Simulation summary

According to PBE0-1/3, HgZn7S6Se2 (P3m1) has a calculated width of the largest electronic gap close to E_F of 3.361 eV and a calculated energy of the lowest unoccupied state relative to the highest occupied state of 3.361 eV.
At the HSE06 level, a Mn dopant on a Si site in chalcopyrite ZnSiP2 (substituted fraction x = 1/10) shows a calculated width of the largest electronic gap close to E_F of 1.069 eV, a calculated energy of the lowest unoccupied state relative to the highest occupied state of 0.123 eV, a net μ_spin per cell of 3 μ_B and a largest local magnetic moment (spin contribution) of 3.761 μ_B. As measured, undoped ZnSiP2 (chalcopyrite, I-42d) has a band gap of 2.07 eV (pseudodirect).
According to TM, InGa2AlO6 (R-3) (remark: doubtful: it includes the strain energy of another functional's geometry) has a formation energy of -2.1 eV/atom.
At the r²SCAN level, PdAu2Sn4 (C2/m) shows a lattice parameter a of 12.93 Å, a lattice parameter b of 4.206 Å, a length of lattice vector c of 6.891 Å, a density of 10.04 g cm⁻³, a mean nearest-neighbour distance of 2.735 Å and an interaxial angle β in the conventional cell of 120.7 deg.
According to PBEsol+SOC, the (110) surface plane of CrMnAl2 (P4mm) (d_slab = 4.1 Å) has an electronic density of states near the Fermi level (within about 0.2 eV) of 1.085 states/eV per atom, a largest local magnetic moment (spin contribution) of 0.263 μ_B and a maximum magnitude of the site-projected orbital moment of 0.004 μ_B.
At the r²SCAN level, the (100) surface plane of CaRh2GaSi (P4/nmm) (d_slab = 4.1 Å) shows a work function Φ of 3.9 eV.
At the r²SCAN level, the (100) surface plane of YCoGe2 (Cmcm) (d_slab = 6.1 Å) shows a surface energy γ of 1.5 J/m2.
At the LDA level, CsNa2H3 (Immm) shows a hole eff. mass (directional harmonic avg.) of 0.269 m_0.
At the r²SCAN level, Sc5ZrAg4 (P4/mmm) shows a lattice parameter a of 3.354 Å, a length of lattice vector c of 18.40 Å, a density of 5.998 g cm⁻³, a mean nearest-neighbour distance of 2.978 Å and a mean interatomic distance between zirconium and its 12 nearest neighbouring atoms of 3.253 Å.
At the SevenNet-0 (machine-learned potential) level, neutral antisite Ga on the In sublattice (site 3 of 3) in ordered In0.5Ga0.5Se0.5Te0.5 (P3m1) (pure-element reservoirs, 36-atom supercell) (remark: doubtful: it includes the strain energy of another functional's geometry) shows a ΔE_f of -0.2 eV.
According to PBEsol, BaSrAgSbO6 (I-4) (remark: doubtful: the cell and its end members may not have kept one structure) has a ΔH_mix relative to Ba2AgSbO6 (I4/m) and Sr2AgSbO6 (I4/m) of 3.450 meV per atom.
At the LDA level, the (110) surface plane of CsCl-type LaTl (d_slab = 13.9 Å) shows an electronic density of states near the Fermi level (within about 0.2 eV) of 1.072 states/eV per atom.
According to r²SCAN, YNi3Ga2 (P6/mmm) has a lattice parameter a of 8.859 Å and a length of lattice vector c of 3.884 Å. Experimentally, it has a = 8.7, c = 4.115 Å (diffraction).
According to PBEsol, Ag3Cu (R-3m) has an electronic density of states near the Fermi level (within about 0.2 eV) of 0.273 states/eV per atom.
At the MS-B86bl level, the (001) surface plane of Ag2ZnF5 (Cmcm) (d_slab = 15.9 Å) (remark: doubtful: it includes the strain energy of another functional's geometry) shows a surface energy γ of 0.1 J/m2.
According to r²SCAN, Pt4AgTe8 (I-4m2) has a lattice parameter a of 8.033 Å and a length of lattice vector c of 11.36 Å.
According to r2SCAN+D3(BJ)-ATM, a Ta dopant on a Mo site in scheelite-type SrMoO4 (substituted fraction x = 1/4) (remark: doubtful: the cell may not be fully relaxed) has a largest local magnetic moment (spin contribution) of 0.236 μ_B.
According to PBEsol, a neutral Hg-on-Cd antisite (site 3 of 5) in Cd5Hg2ZnS8 (P1) (32-atom cell, from the pure elements) has a ΔE_f of 0.9 eV.
At the HSE06 level, an O dopant on a F site (site 2 of 5) in BaAgF5 (P-1) (substituted fraction x = 1/20) (remark: doubtful: the result may have an error that comes from the set-up or the analysis) shows a calculated width of the largest electronic gap close to E_F of 2.970 eV.
According to HSE06, the (100) surface plane of Ir3Co (I4/mmm) (d_slab = 7.5 Å) (remark: doubtful: it includes the strain energy of another functional's geometry) has a surface energy γ of 2.9 J/m2.
According to r²SCAN, AlB2-type MnB2 has a lattice parameter a of 3.005 Å and a length of lattice vector c of 3.022 Å. When it is measured, a = 3.007, c = 3.037 Å (AlB2 type).
According to optB86b-vdW, a vanadium dopant on a Ge site in Hf3Ge2 (P4/mbm) (substituted fraction x = 1/12) (remark: doubtful: it includes the strain energy of another functional's geometry) has a substitution energy E_sub of 2.5 eV.
According to r²SCAN, a Co dopant on an Al site in ordered AgAlSe1.5Te0.5 (C2) (doped with 12.5% cobalt) (remark: doubtful: the moment doesn't fit the electron count, so bands are partly filled on this k-mesh) has a net μ_spin per cell of 3.452 μ_B and a largest local magnetic moment (spin contribution) of 2.371 μ_B.
According to r²SCAN, a Ta dopant on a Nb site (site 3 of 7) in Ti3Nb13 (Amm2) (substituted fraction x = 1/26) has an electronic density of states near the Fermi level (within about 0.4 eV) of 1.435 states/eV per atom.